First-principles data

Zn4TeSeS2 (P-4m2, No. 115), periodic 1/1 multilayer / DFT-PBE / density 4.761 g/cm³ / average nearest-neighbor distance 2.436 Å / unit-cell edge length a 4.041 Å / unit-cell parameter c 11.37 Å / average distance from Se to its 4 nearest neighbors 2.478 Å / average distance from Te to its 4 nearest neighbors 2.615 Å
TaSF2 (P4/mmm) / DFT-PBE (remark: doubtful: it includes the strain energy of another functional's geometry) / E<sub>f</sub> -2.00 eV/atom
RuPtNi2Si4 (Pm), 2 + 2 superlattice / PET-OMat-S (machine-learned potential) / E<sub>f</sub> -0.54 eV/atom
WS<sub>2</sub> (tungsten disulphide), isolated sheet / GLLB-SC / calculated lowest direct bandgap 2.570 eV
BeBr<sub>2</sub> (beryllium bromide) (No. 72) / PET-OMat-S+D3(BJ) (machine-learned potential) / mean atomic volume 26.3 Å³/atom [measured: volume 26.77 Å³/atom (diffraction)]
Ga<sub>2</sub>AlInAs<sub>2</sub>Sb<sub>2</sub> (No. 6), (1,1) superlattice / DFT-PBE / calculated energy gap 0.26 eV
NbWMo2C2Si2 (P3m1), 2 + 2 superlattice / DFT (r2SCAN) / density 8.846 g/cm³ / average nearest-neighbor distance 2.299 Å / unit-cell edge length a 2.993 Å / unit-cell parameter c 26.56 Å / average distance from W to its 3 nearest neighbors 2.218 Å / average distance from Nb to its 3 nearest neighbors 2.269 Å
PdNiGeSi (Pm) / DFT-PBE (remark: doubtful: it includes the strain energy of another functional's geometry) / E<sub>f</sub> -0.42 eV/atom
HfZrCr<sub>2</sub>C<sub>2</sub>N<sub>2</sub> (No. 156), (1,1) superlattice / PW91 (remark: not the ground state) / magnetic moment 0.41 μB/atom
Mn<sub>6</sub>InGaC<sub>2</sub> (No. 225), (1,1) superlattice / DFT (LDA) / E<sub>f</sub> -0.05 eV/atom
BiTeF (No. 186) / HSE06@PBE (remark: doubtful: differences from other cells or methods may come from unequal k-meshes, smearings or other settings) / calculated energy gap 1.70 eV
AuCuSn<sub>2</sub> (No. 51) / DFT-PBE / DOS near E<sub>F</sub> (about ±0.4 eV) 0.372 states/eV per atom
Co<sub>2</sub>Pd<sub>2</sub>GeSi<sub>3</sub> (No. 6) / DFT-PBEsol / density 7.661 g/cm³ / average nearest-neighbor distance 2.311 Å / unit-cell edge length a 5.359 Å / lattice constant b 3.257 Å / unit-cell parameter c 6.056 Å / conventional unit-cell parameter β 90.38 deg
Li<sub>2</sub>TaNbO<sub>6</sub> (No. 146), (1,1) superlattice / DFT-PBEsol / calculated energy gap 3.48 eV
InGaSSe, sheet, two layers, parallel, Se over In / RPBE+D3 (remark: doubtful) / electron affinity (EA) 4.98 eV
BiSbTe<sub>3</sub>, isolated sheet, bilayer, 180° twist, Te above subsurface Te / PBE+D3 / calculated energy gap 0.54 eV
A15 Nb3Al (Pm-3n) / DFT-PBE / DOS near E<sub>F</sub> (about ±0.4 eV) 1.264 states/eV per atom
PtO<sub>2</sub> (platinum(IV) oxide), isolated sheet / DFT-PBE / calculated energy gap 1.67 eV
VS<sub>2</sub> (vanadium disulfide), isolated sheet, bilayer, parallel stacking, S over V / DFT (LDA) / magnetic moment 0.00 μB/atom
MgZnTe<sub>2</sub> (No. 115) / DFT-PBE / E<sub>f</sub> -0.65 eV/atom
B1 magnesium selenide / DFT-PBE / E<sub>f</sub> -1.24 eV/atom [measured: formation enthalpy -272 kJ/mol (NaCl type (B1), 298 K)]
WTe<sub>2</sub> (tungsten telluride), isolated sheet, 180°-twisted bilayer, Te-on-W stacking / HSE06@PBE / calculated energy gap 1.34 eV
Sn<sub>2</sub>SeTe (No. 166) / PET-OMAD-S (machine-learned potential) / mean atomic volume 28.6 Å³/atom
In3GaTeSeS2 (P3m1), 1 + 1 superlattice / r2SCAN+D3(BJ) / electron effective mass 0.16 m_0
Zn2SeS (P3m1), 2 + 2 superlattice / HSE06@PBE / calculated energy gap 2.57 eV
WSiC2 (I-42d) / r2SCAN+SOC / calculated energy gap 0.00 eV
CuCoNiGe<sub>2</sub> (No. 6), (4,4) superlattice / DFT-PBE / calculated energy gap 0.00 eV
HgAl<sub>2</sub>S<sub>4</sub> (No. 82) / DFT-PBEsol / mean atomic volume 22.1 Å³/atom [measured: volume 22.07 Å³/atom (diffraction)]
Sn<sub>2</sub>S<sub>3</sub>Te (No. 5) / PBE0@PBE / calculated energy gap 3.01 eV
LaYGe<sub>4</sub> (No. 191), (1,1) superlattice / rSCAN / calculated energy gap 0.00 eV
MgZnPI (No. 6), (1,1) superlattice / SevenNet-l3i5 (machine-learned potential) / K<sub>0</sub> 29 GPa
GaSe (gallium(II) selenide), isolated sheet, 180°-twisted bilayer, Se-on-Ga stacking / DFT (r2SCAN) / electron affinity (EA) 3.73 eV